Compound, Space group, experimental value, Functional, Atomic volume [Å³/atom]
CdPbSe2, P4/mmm, -, PET-OMAD-S (machine-learned potential), 25
Al2As5Ga3, Cm, -, SevenNet-l3i5 (machine-learned potential), 24
AsCuSiZr, P4/nmm, -, PBE, 16
F6Rb2SrZn, P4/mmm, -, PBEsol, 18
ζ′-Ag2Ga, -, -, PBE, 17
Ge2Si2TiZr, F222, -, r2SCAN, 16
GeIn2O7Si, Cm, -, LDA, 12
InTe, R3m, InTe (Fm-3m): volume = 29.22 Å³/atom (diffraction), PET-OMAD-S+D3(BJ) (machine-learned potential), 33
ClPPbSn, P2/m, -, LDA, 25
HgMg3O6Zn2, C2, -, MACE-MPA-0 (machine-learned potential), 13
MgTe3Zn2, P3m1, -, r2SCAN, 30
BiO4Sc3Se2, Amm2, -, MACE-MPA-0 (machine-learned potential), 16
Ge2N2O, Cmc21, volume = 13.68 Å³/atom (diffraction), SevenNet-0 (machine-learned potential), 14
Ga2Pt2Y, I4/mmm, -, PBE, 18
Ag2Bi2Cs3K, Pm, -, PBE, 44
CoMoTa2, Fm-3m, -, MACE-MPA-0 (machine-learned potential), 16